Calculated properties

r2SCAN+rVV10 gives Ca4SnTe5 (C2/m, no. 12) a volumetric mass density of 4.74 g/cc, a formation energy ΔEcp relative to the most competing phases of 22 meV atom⁻¹ and an atomization energy per atom of 4.06 eV/atom.
DFT (r2SCAN) gives In4RaS7 (Pc, no. 7) a mean atomic volume of 28 A^3/atom.
r2SCAN+rVV10 gives ordered LiTa0.5Nb0.5O2 (Pmma, no. 51) a mean atomic volume of 10 A^3/atom.
DFT (r2SCAN) predicts that AlNbZn2 (P4/mmm, no. 123) has a volumetric mass density of 6.93 g/cc, a formation energy ΔEcp relative to the most competing phases of -26 meV atom⁻¹, an atomization energy per atom of 3.57 eV/atom and a D(EF) of 0.21 per eV per atom.
optB86b-vdW predicts that BeHfSn (P-6m2, no. 187) has a volumetric mass density of 9.76 g/cc, a formation energy ΔEcp relative to the most competing phases of 184 meV atom⁻¹ and a D(EF) of 0.13 per eV per atom.
Boltzmann equation in the hybrid HSE06 gives AlInO3 (P63/mmc, no. 194) (temperature: 300, grain: 20) an average κL at 300 K (HSE06, BTE) of 27.30 W/(m K), a HSE06-BTE phonon thermal conductivity at 300 K, minimised over all directions of 24.45 W/(m K), a HSE06 Boltzmann-transport lattice thermal conductivity anisotropy (highest/lowest direction) at 300 K of 1.17, a HSE06 mean relative line width of the phonon modes at 300 K from the Peierls-Boltzmann equation of 1.10 %, a ratio of coherences' conductivity κC to total lattice thermal conductivity at 300 K (Boltzmann equation, HSE06) of 1.00 % and a HSE06 mean lattice thermal conductivity κ_lat at 300 K including boundary scattering in 20 nm grains of 8.5 W/(m K).
hybrid DFT (HSE06) gives Cu2ZnSiSe3S (Cm) a mean atomic volume of 21 A^3/atom.
r2SCAN+U predicts that tristrontium tungstate (I41, no. 80) (without spin polarization) has a heat of formation of -3.0 eV/atom.
DFT (r2SCAN) predicts that the Ag2BeS4Si(121) surface (I-4, no. 82) has a surface energy σ of 0.5 J/m^2.
DFT (r2SCAN) gives ordered Mg0.5Hg0.5O (R-3m, no. 166) a calculated Kane energy parameter of the lowest vertical band-to-band transition of 0.03 eV.
hybrid DFT (HSE06) predicts that Ba3IrO6 (C2/m) has a calculated Eg of 1.9 eV.
DFT (r2SCAN) gives CsNaCaI3Br (Pnma) a modulus of rigidity (G) of 6 GPa and a tensile modulus of 16 GPa.
DFT (r2SCAN) gives ordered K1.5Na0.5TeO3 (P-3, no. 147) a heat of formation of -1.6 eV/atom.
DFT (r2SCAN) gives the B6Ta2Zr(11-26) surface (P6/mmm, no. 191) a work function Φ of 4.1 eV.
DFT (r2SCAN) predicts that the (110) surface of ZnInAlGeSb4 (I-4) has a surface energy σ of 0.6 J/m^2.
optB86b-vdW predicts that LaSnTe7Y (Amm2, no. 38) has a magnetic moment of 0.0 Bohr magnetons per atom.
HSEsol predicts that w-boron arsenide has a calculated Eg of 1.7 eV. As measured, BAs (cubic (zinc blende), F-43m) has a band gap of 1.82 eV (single crystal, 300 K, UV-visible absorption).
hybrid DFT (HSE06) gives Ag2Sn2Te3 (R-3m, no. 166) a calculated Eg of 0.8 eV.
r2SCAN+rVV10 gives BrDyI3In (P-1, no. 2) a largest Brillouin scattering figure of merit n⁷p²/ρv of 2300.4 10⁻⁹ m² s/kg and a pressure derivative of the average refractive index (dn/dP) of 124.85 10⁻³ per GPa.
r2SCAN+rVV10 gives magnesium antimonide (R-3c, no. 167) a mean atomic volume of 27 A^3/atom. Experiment gives Mg3Sb2 (P-3m1) a volume of 26.18 Å³/atom (diffraction).
DFT (r2SCAN) gives rhombohedral PZT (PbZr0.75Ti0.25O3) (R3c, no. 161) a calculated Eg of 3.4 eV.
DFT (r2SCAN) predicts that CaFeN (P4/mmm, no. 123) has a volumetric mass density of 3.89 g/cc, a formation energy ΔEcp relative to the most competing phases of 55 meV atom⁻¹, an atomization energy per atom of 4.54 eV/atom and a D(EF) of 0.09 per eV per atom.
DFT (r2SCAN) gives YNb2N4 (Cmcm) a magnetic moment of 0.0 Bohr magnetons per atom.
DFT (r2SCAN) predicts that SrTeO3 (P21/c) (temperature: 300) has a four-phonon (4ph) share of scattering among the phonons responsible for heat transport at 300 K from the Peierls–Boltzmann equation in r2SCAN of 9.2 % and a Λ at κ_cum/κL = 0.5 (r2SCAN phonon BTE, 300 K) of 27.5 nm.
DFT (r2SCAN) predicts that LaNiGa2 (Cmmm) has a heat of formation of -0.7 eV/atom.
anisotropic Eliashberg theory in r2SCAN gives ScZr3 (Pm-3m, no. 221) a Tc (anisotropic Eliashberg, r2SCAN) of 15.4 K.
DFT (r2SCAN) gives MoScTc7Zr3 (Cm, no. 8) a magnetic moment of 0.0 Bohr magnetons per atom.
DFT (r2SCAN) predicts that ordered Rb2Hg1.5Zn1.5GeSe6 (C2/c, no. 15) has a mean atomic volume of 30 A^3/atom.
DFT (r2SCAN) predicts that Bi4In3LaNi7Zr6 (R3, no. 146) has a compression modulus of 112 GPa.
DFT (r2SCAN) gives BiCs2LiO3 (Pnma, no. 62) a κL along the highest-κ direction at 300 K (r2SCAN, BTE) of 1.09 W/(m K).
perturbation theory (r2SCAN) predicts that Mo3O8Zn2 (P63mc, no. 186) (temperature: 900, bands: hse06, carriers: electrons, doping: 19) has an ε∞ (AMSET input) of 6.2.
HSE06, on the structure from r2SCAN+U predicts that terbium orthoferrite (R3c, no. 161) has an optical dielectric constant of 4.93. As measured, TbFeO3 (orthorhombic perovskite, Pnma) has an electronic permittivity of 4.79 (single crystal, along b, 300 K, infrared reflectivity fit).